Calculated properties

[r²SCAN] orthorhombic La₃Pd₂Au₂Zn₄ in No. 71: mean atomic volume = 21.1 A^3/atom
[r2SCAN+U] monoclinic FeScRu₂O₈ in No. 13: net magnetic moment μ = 0.00 Bohr magnetons per atom
[G0W0@r2SCAN] Rb3LaF6 in R3: minimum direct G0W0 band gap (r2SCAN starting point) = 9.96 eV, minimum direct gap minus fundamental gap from G0W0 on top of r2SCAN = 0.03 eV
[r2SCAN+rVV10] rhombohedral MnBr₃ in No. 146: net magnetic moment μ = 1.00 Bohr magnetons per atom
[r²SCAN] orthorhombic CaNb₃O₆ in No. 71: mean atomic volume = 12.2 A^3/atom
[GGA-PBE] orthorhombic PrAsS in No. 62, spin polarization neglected: formation enthalpy = -1.57 eV/atom
[HSE] TlI7 in Pba2: theoretical smallest valence-to-conduction band separation at the same k-point = 1.37 eV
[rev-vdW-DF2] SnBiAsTe in P21/m: formation enthalpy = -0.14 eV/atom
[HSE] orthorhombic Tl₂Cu₂SnS₄ in No. 72: theoretical band gap = 0.99 eV; vs experimental value: band gap = 1.4 eV (powder)
[optB86b-vdW] tetragonal Cs₂CaSbI in No. 129: formation enthalpy = -1.15 eV/atom
[r2SCAN+U] orthorhombic LiCoF₄ in No. 30: theoretical density = 3.76 g/cc, energy relative to competing phases = -18 meV atom⁻¹
[r²SCAN] triclinic LiTl₂Br₆ in No. 2: theoretical density = 5.25 g/cc, energy relative to competing phases = 54 meV atom⁻¹, cohesive energy (E_coh) = 2.37 eV/atom